DFT results

Q: What does r²SCAN give for the (010) face of ScYN2 in C2/m (thickness t = 9.9 Å)?
A: The calculated direct gap Eg,dir is 1.137 eV.

Task: estimate the PBEsol result for ordered CsPbI1.5Br1.5 in Pmc21.
Answer: formation energy per atom -1.3 eV atom⁻¹

Q: What does LDA give for Te substituting for Sb (site 4 of 6) in In5GaSb6 in Cm (1 in 18) (remark: doubtful: it includes the strain energy of another functional's geometry)?
A: The substitution energy is -0.2 eV.

When TaInO4 (P2/c) is measured, the volume is 11.98 Å³/atom (diffraction).
Task: estimate the PBEsol result for TaInO4 in C2/m.
Answer: average volume per atom 14 Å3/atom

As measured, bulk ZrSe2 (P-3m1) has a smallest direct gap of 1.61 eV.
Task: estimate the HSE06+D3 result for a 2D form of ZrSe2 in P-6m2 (number of layers: 3).
Answer: calculated direct gap Eg,dir 1.803 eV

Task: estimate the LDA result for CoHf3 in Cmcm (remark: doubtful: it includes the strain energy of another functional's geometry).
Answer: formation energy per atom -0.2 eV atom⁻¹

Task: estimate the r2SCAN+D3(BJ)-ATM result for substitutional C on the Zn site (C_Zn) in zinc-blende ZnTe (1-in-16 replacement).
Answer: substitution energy 5.7 eV

Q: What does v2-sregTM give for 1T-VSe2?
A: The DOS near EF (about ±0.4 eV) is 0.677 states/eV per atom, the spin polarization near the Fermi level is 56.38 % and the maximum local spin moment is 1.094 μ_B.

Task: estimate the PBEsol result for neutral Rh on the Al site (Rh_Al) in Al2CoRh in Fm-3m (32-atom cell, chemical potentials of the pure elements).
Answer: E_form 2.5 eV

Task: estimate the LDA result for a 2D form of BiNi2S in Pmma (number of layers: 2).
Answer: DOS near EF (about ±0.2 eV) 0.562 states/eV per atom

Task: estimate the PBEsol result for a neutral N interstitial in Au3Zn13 in Amm2 (32-atom cell, Zn-rich) (remark: doubtful).
Answer: E_form 1.0 eV

Q: What does PBEsol give for the (11-20) face of CuAg3Co3 in R3m (thickness t = 6.7 Å)?
A: The DOS near EF (about ±0.2 eV) is 0.784 states/eV per atom, the spin polarization near the Fermi level is -61.15 % and the maximum local spin moment is 1.868 μ_B.

Task: estimate the HISS result for the (110) surface of SrZrPt2 in P4/mmm (9.6 Å film) (remark: doubtful: it includes the strain energy of another functional's geometry).
Answer: surface energy 0.9 J m-2

Experimentally, Al2Si4O11 (P-1) has a volume of 13.06 Å³/atom (diffraction).
Q: What does rev-vdW-DF2 give for dehydroxylated pyrophyllite (Al2Si4O11)?
A: The average volume per atom is 13 Å3/atom.

Q: What does PBEsol give for a film, in (0001) orientation, of CoRu4 (~11 Å thick ({111} of the parent cubic lattice), outermost Ru replaced by Cu)?
A: The electron work function is 4.9 eV.

Task: estimate the MS0 result for Ti8Mn2Co3Rh3 in I4/mmm (remark: doubtful).
Answer: magnetization M 0.2 μB per atom